Simulation summary

Within PBEsol, Al2CuLiS4 (space group I-4) (on the lattice of LiCuAl2Se4) (remark: without LO-TO splitting) is found to have a top zone-centre optical mode of 368 cm^-1.

Within SevenNet-0+D3(BJ) (machine-learned potential), Al2As2BiIn (space group Pm) (on the lattice of InAl2As2Sb) (remark: without LO-TO splitting) is found to have a top zone-centre optical mode of 328 cm^-1.

Within r²SCAN, Li2O5Sc2Se2Sr3 (space group I4/mmm) (remark: without LO-TO splitting) is found to have a top zone-centre optical mode of 760 cm^-1.

Within r²SCAN, ordered SnS0.8Te0.2 (space group R-3m) (on the lattice of Pb5S4Te) (remark: without LO-TO splitting) is found to have a top zone-centre optical mode of 202 cm^-1.

B20 FeSi was studied in PBEsol (remark: without LO-TO splitting), where its top zone-centre optical mode equals 477 cm^-1. When it is measured, the highest zone-centre phonon is 466 cm⁻¹ (cubic, single crystal, 20 K, infrared reflectivity with Kramers-Kronig analysis).

Within MACE-MPA-0 (machine-learned potential), CrK2O2 (space group P-3m1) (remark: without LO-TO splitting) is found to have a top zone-centre optical mode of 538 cm^-1.

Within PBEsol, ordered Mg0.75Zn0.25O (space group P4/mmm) (remark: without LO-TO splitting) is found to have a top zone-centre optical mode of 601 cm^-1.

Within PET-OMAD-S+D3(BJ) (machine-learned potential), ordered W0.5Mo0.5S2 (space group P-6m2) (-2% uniaxial strain along [11-20]) (remark: without LO-TO splitting) is found to have a top zone-centre optical mode of 475 cm^-1.